{"formula": "Mg6PtAg2", "sg": "P-3m1", "case": "(10-10) surface, 8.1 Å film", "xc": "MS-PBEl", "calculated bandgap [eV]": 0.00}
{"formula": "(100) Pb₃SeSn₂Te₄ surface", "sg": "Imm2", "case": "8.9 Å slab", "xc": "r²SCAN", "ionization energy [eV]": 4.54}
{"formula": "(112̄0) CaO₃Ru surface", "sg": "R3̄c", "case": "5.5 Å slab", "xc": "HSE06", "remark": "doubtful: the run may have ended in a false, metastable or unconverged electronic or spin state", "calculated bandgap [eV]": 1.39, "observed": "bulk CaO3Ru (Pnma): band gap = 0 eV (a metal, no gap)"}
{"formula": "AgF₆Rb₂Sc", "sg": "Fm3̄m", "case": "neutral silver-on-rubidium antisite (AgRb), simulation box of 30 atoms", "xc": "r²SCAN0", "remark": "doubtful: the cell's symmetry or starting geometry may have kept it from a lower structure", "calculated largest spacing between adjacent energy levels near the Fermi level [eV]": 4.445, "calculated HOMO-LUMO energy gap ΔEHL [eV]": 4.445}